DFT results

Compound  Symmetry  Method  Volume [Å^3/atom]  experiment
MgCd3Zn6S10  Pm  PET-MAD-S 1.6+D3(BJ) (machine-learned potential)  21  -
Ga$_{2}$AlSb$_{2}$P  No. 44  PET-MAD-S 1.6 (machine-learned potential)  26  -
HfSSe  C2/m  r2SCAN+D3(BJ)  24  -
YSc$_{6}$InN$_{8}$  No. 12  DFT (r2SCAN)  12  -
SrRuO$_{3}$ (SRO)  No. 74  PET-OMat-S (machine-learned potential)  12  SrRuO3 (Pnma): volume 12.08 Å³/atom (diffraction)
Mo$_{2}$Ir$_{3}$Co$_{3}$  No. 6  PET-OMat-S (machine-learned potential)  13  -
SrRhF6  R-3m  DFT (PBEsol)  13  -
AuCu$_{2}$GaTe$_{4}$  No. 38  DFT (r2SCAN)  27  -